Computed values

formula & symmetry & system & experiment & method & remark & result \\
\hline
cubic pyrochlore Sc$_2$Ge$_2$O$_7$ & - & - & - & MACE-MPA-0 (machine-learned potential) & - & average volume per atom 10.5 Å³/atom \\
InGaCdO4 & R3m & on the lattice of InGaZnO4 & - & MS2 & - & effective mass of electrons 0.21 m_e \\
NiCu$_3$Al$_3$ & R3m & - & - & r2SCAN & - & a-axis lattice constant 2.699 Å; c-axis length 42.31 Å; ρ 6.164 g/cm3; mean nearest-neighbor separation 2.523 Å \\
ordered In$_{0.5}$Ga$_{0.5}$P & P3m1 & - & In0.5Ga0.5P (alloy, F-43m): highest zone-centre phonon = 372 cm⁻¹ (infrared transmission) & optB88-vdW & without LO-TO splitting & highest optical phonon frequency at Γ 339 1/cm \\
Li$_2$ZnSiS$_4$ & I$\bar{4}$ & - & - & PET-MAD-S 1.6 (machine-learned potential) & - & second-order elastic constant C$_{44}$ 34.28 GPa; polycrystalline Poisson's ratio ν (Hill average) 0.292; longitudinal wave velocity of the polycrystalline aggregate 5.526 km s⁻¹; polycrystalline shear wave velocity 2.997 km s⁻¹; Debye characteristic temperature from elastic data 370.9 K \\
NbCo$_4$Ti$_5$ & P4/mmm & at the lattice parameters of NbCo$_4$Al$_5$ & - & r2SCAN & - & net magnetization 0.35 μ_B/atom \\
Pd$_6$SiSb & P4/mmm & - & - & MACE-MPA-0 (machine-learned potential) & - & average volume per atom 15.7 Å³/atom \\
C6H16Ga2Cl4N2 & P-1 & on the lattice of C6H16Al2Cl4N2 & - & HSE06+D3 & - & computed E$_{gap}$ 6.23 eV \\
CsCrTe$_2$ & R3m & +1% biaxial (0001) strain at constant perpendicular cell length & - & HSE06 & - & net magnetization 0.75 μ_B/atom \\
Au$_4$AgCuAl$_2$ & R$\bar{3}$m & shear strain of +2.25% between the [11$\bar{2}$0] and [1$\bar{1}$00] directions & - & MACE-MPA-0 (machine-learned potential) & - & strain-induced change in total energy 0.738 meV/atom; shear stress τ 0.641 GPa \\
BaSmGe2 & Cmcm & - & - & PBEsol & - & DOS within ~0.2 eV of E$_F$ 2.747 states/eV per atom; DOS spin polarization near E$_F$ 86.88 %; largest single-site spin moment (m$_{max}$) 5.629 Bohr magnetons \\
Ca2N2Br & C2/c & on the lattice of Ca2N2I & - & r2SCAN & - & mean nearest-neighbor separation 2.066 Å; mean bond length between the Br site and its 6 nearest neighbours 3.276 Å \\
V$_2$O$_5$ & C2/c & at the lattice parameters of Ta$_2$O$_5$ & unstrained V2O5 (Pmmn): smallest direct gap = 2.3 eV (powder, diffuse reflectance) & GW (G₀W₀@r²SCAN) & - & computed lowest direct band-gap energy E$_{dir}$ 2.841 eV \\
Ca4Sn2S3O5 & Pm & +1% biaxial strain in the (001) plane & - & PBE0-1/3 & - & computed E$_{gap}$ 3.17 eV \\
NiPtBi$_3$ & P2$_1$/m & pressure: 2 GPa & - & r²SCAN+rVV10 & - & DOS within ~0.2 eV of E$_F$ 0.457 states/eV per atom \\
rhombohedral S & R$\bar{3}$ & +2.25% biaxial (0001) strain at constant perpendicular cell length & unstrained S (Fddd): band gap = 2.65 eV (298 K) & r²SCAN+D3(BJ) & - & computed E$_{gap}$ 2.16 eV \\